Computed values

ZrNb3Se8 in R-3m, -1.2% biaxial strain in the (0001) plane; r2SCAN+rVV10; volume 23.1 Å^3/atom
BiOsCa2O6 in No. 148, -3% biaxial strain in the (0001) plane; PBEsol+SOC; largest on-site spin moment 1.677 Bohr magnetons; highest atom-resolved orbital moment mL in absolute value 0.098 Bohr magnetons
Au3Cu in Pm-3m, +1% biaxial strain in the (110) plane; EAM (force field); volume 15.4 Å^3/atom; vs experiment: unstrained Au3Cu (Pm-3m): volume = 15.76 Å³/atom (diffraction)
AlNi3Ag3 in No. 160; PBEsol; mass density 9.178 g/cm3; average distance from each atom to its closest neighbor 2.563 Å; lattice parameter a 2.729 Å; c lattice constant 44.32 Å; Ni-site bond length averaged over the 12 nearest neighbours 2.661 Å
Cu2Ba2PAs in No. 187, +1.5% biaxial strain in the (10-10) plane; HSE06; calculated band gap Eg 0.00 eV
Ta5Se4 in I4/m; HSE12s; calculated band gap Eg 0.00 eV
CuCa8 in No. 225; TPSS (remark: doubtful); electronic density of states near the Fermi level (within about 0.2 eV) 1.216 states/eV per atom
monoclinic NiNaO2, -0.75% biaxial strain in the (001) plane; PBEsol; volume 9.7 Å^3/atom; vs experiment: unstrained NiNaO2 (C2/m): volume = 9.98 Å³/atom (diffraction)
Se in No. 12; LDA (remark: doubtful); electronic density of states near the Fermi level (within about 0.2 eV) 0.140 states/eV per atom
Ir2SrB2 in No. 70; TPSS; electronic density of states near the Fermi level (within about 0.2 eV) 0.171 states/eV per atom
GaZnNiRh in No. 216, +2.4% biaxial strain in the (110) plane; MACE-MPA-0 (machine-learned potential); volume 13.5 Å^3/atom
MoNb3N2 in No. 156; HSE06; volume 13.1 Å^3/atom
PdCs2H6 in No. 225, on the lattice of Rb2PdH6; WC; VRH Poisson's ratio 0.398; vL (polycrystal) 2.744 km/s; polycrystalline shear wave velocity 1.129 km/s; elastic-constant Debye temperature TD 148.3 K
GdSb2O4Cl in No. 123; PBEsol; calculated band gap Eg 0.64 eV
In2CuCoNi2 in No. 156, -3% biaxial strain in the (0001) plane; TM; electronic density of states near the Fermi level (within about 0.2 eV) 0.555 states/eV per atom; spin polarisation near the Fermi level -18.31 %; largest on-site spin moment 1.013 Bohr magnetons
Zn2InSb2 in I4/mmm, +1.2% biaxial strain in the (110) plane; HSE06; calculated band gap Eg 0.00 eV
Si in No. 221; optB88-vdW; calculated band gap Eg 0.00 eV; vs experiment: Si (Fd-3m): band gap = 1.1 eV (bulk)
ZnPd2Co in No. 99, +0.75% biaxial strain in the (001) plane; PBEsol+DMFT; calculated band gap Eg 0.00 eV
Ni4TiZrTe6 in No. 6; r2SCAN+rVV10; volume 23.3 Å^3/atom
NbCrCa2O6 in No. 12; MACE-MPA-0+D3(BJ) (machine-learned potential); Voigt–Reuss–Hill shear modulus 79.78 GPa; Hill-averaged Young's modulus 207.6 GPa; VRH Poisson's ratio 0.301; vL (polycrystal) 7.891 km/s; polycrystalline shear wave velocity 4.211 km/s; elastic-constant Debye temperature TD 614.3 K
CoAgI4 in No. 5; PBEsol; Co-site bond length averaged over the 4 nearest neighbours 2.478 Å
SiSb4Se7 in P-3m1; r2SCAN+rVV10; K0 38 GPa
RuNbO4 in No. 65; PET-OMat-S (machine-learned potential) (remark: without LO-TO splitting); highest phonon wavenumber at q = 0 (without LO–TO splitting) 645 cm^-1
Ir3FeHf2 in No. 65, +1.5% uniaxial strain along [001], other dimensions held; LDA; electronic density of states near the Fermi level (within about 0.2 eV) 0.845 states/eV per atom; spin polarisation near the Fermi level -35.06 %; largest on-site spin moment 1.723 Bohr magnetons
phi-In2Ag, +1.5% uniaxial strain along [110]; PBEsol; volume 21.8 Å^3/atom; vs experiment: unstrained In2Ag (I4/mcm): volume = 22.17 Å³/atom (diffraction)
Cs5AuO2S in P4/mmm; MACE-MPA-0 (machine-learned potential) (remark: without LO-TO splitting); highest phonon wavenumber at q = 0 (without LO–TO splitting) 522 cm^-1
Au2Lu in No. 191, +3.6% uniaxial strain along [0001], other dimensions held; r2SCAN; electronic density of states near the Fermi level (within about 0.2 eV) 0.539 states/eV per atom; average band velocity magnitude at EF 6.385 10⁵ m/s; uniaxial stress (+ tensile, − compressive) 3.599 GPa
In2Ag3 in No. 164; r2SCAN; lattice parameter a 4.629 Å; c lattice constant 5.691 Å; mass density 8.700 g/cm3; average distance from each atom to its closest neighbor 2.820 Å; closest interatomic contact involving silver 2.808 Å
Cr2Se2ClI in No. 25, +3% biaxial strain in the (001) plane; GW (G0W0@r2SCAN); calculated band gap Eg 1.41 eV
N2O in Pnma, at 2 GPa; HSE06+D3; volume 13.5 Å^3/atom
Ga5AlFe10 in No. 71; mBEEF; electronic density of states near the Fermi level (within about 0.4 eV) 0.612 states/eV per atom; spin polarisation near the Fermi level -36.33 %; largest on-site spin moment 2.557 Bohr magnetons
FeRh2Sr2 in No. 71; PBEsol (remark: not the ground state); mass density 6.768 g/cm3; average distance from each atom to its closest neighbor 2.724 Å; lattice parameter a 4.034 Å; unit-cell edge length b 5.631 Å; c lattice constant 9.436 Å; Fe-site bond length averaged over the 4 nearest neighbours 2.472 Å